DFT results

DFT (r2SCAN) gives Sr2HfZrO6 (space group Pmm2) (at 3 GPa) (remark: doubtful: this method may have relaxed the cell to another structure than the given one) a calculated minimum direct band gap of 4.376 eV.

CHGNet 0.3.0 (machine-learned potential) gives 4H-SiC (space group P63mc) (+2.4% uniaxial strain along [1-100]) an average volume per atom of 10.6 Å³ per atom. In the lab, unstrained SiC (R3m) shows a volume of 10.33 Å³/atom (diffraction).

DFT-PBE predicts that Ag2Ga3 (space group P-3m1) has an intraband plasma frequency ω_p (isotropic average) of 7.790 eV, an ω_p (basal plane) of 7.597 eV, a Drude ħω_p (c-axis component) of 8.161 eV, a direction-averaged ρλ of 9.140 10⁻¹⁶ Ω m², an ab-plane ρ × λ of 9.603 10⁻¹⁶ Ω m² and a bulk resistivity × MFP, c direction of 8.337 10⁻¹⁶ Ω m².

DFT-PBEsol gives HfTi2N3 (space group C2/m) (-1.5% biaxial strain parallel to (001)) a unit-cell parameter a of 13.10 Å, a b of 3.012 Å, a c of 6.142 Å, a calculated density of 8.878 g cm⁻³, an average nearest-neighbor distance ⟨d_NN⟩ of 2.090 Å and a smallest first-neighbour distance of titanium of 2.034 Å.

rVV10 gives GaAsP2Te6 (space group R3) an average volume per atom of 31.2 Å³ per atom.

DFT (r2SCAN) predicts that Li2HfWO6 (space group R3) (remark: doubtful: it includes the strain energy of another functional's geometry) has an E_form of -2.82 eV per atom.

DFT-PBEsol predicts that SnSe2 (space group Fd-3m) (keeping the SnS2 lattice) (remark: doubtful) has an average DOS within approximately ±0.4 eV of the Fermi level of 0.222 states/eV per atom.

DFT-PBE predicts that CsCdF3 (space group R3c) (keeping the CsPbF3 lattice) has a calculated minimum direct band gap of 2.915 eV.

SevenNet-0 (machine-learned potential) predicts that RhCu3Al8 (space group C2) has a G_VRH of 5.90 GPa and a Hill-averaged Young's modulus of 17.33 GPa.

DFT (LDA) gives W4S3Se5 (space group P3m1) (+1% biaxial strain parallel to (0001)) an average electron effective mass of 0.40 mₑ.

RPBE predicts that TiSb (space group P6_3/mmc) (remark: doubtful: it includes the strain energy of another functional's geometry) has an E_form of -0.37 eV per atom.

rSCAN gives YSc2Al2N5 (space group R3m) a calculated band gap of 0.70 eV.

DFT (LDA) gives rock-salt CaTe (space group Fm-3m) an average high-frequency dielectric constant of 7.108, a static refractive index n(0) averaged over directions of 2.666 and a birefringence n_∥ − n_⊥ relative to the optic axis of 0.000.

DFT-PBE gives ScLuO3 (space group R-3c) an average volume per atom of 13.2 Å³ per atom.

EAM (force field) predicts that FeCo2Pd (space group P4/mmm) has a G_VRH of 54.10 GPa, a Hill-averaged Young's modulus of 146.4 GPa, a single-crystal elastic constant C11 of 200.5 GPa, a single-crystal elastic constant C12 of 149.2 GPa, a single-crystal elastic constant C13 of 147.8 GPa and a single-crystal elastic constant C33 of 200.9 GPa.

hybrid DFT (HSE06) gives PbSnBr4 (space group R-3m) a calculated band gap of 2.95 eV.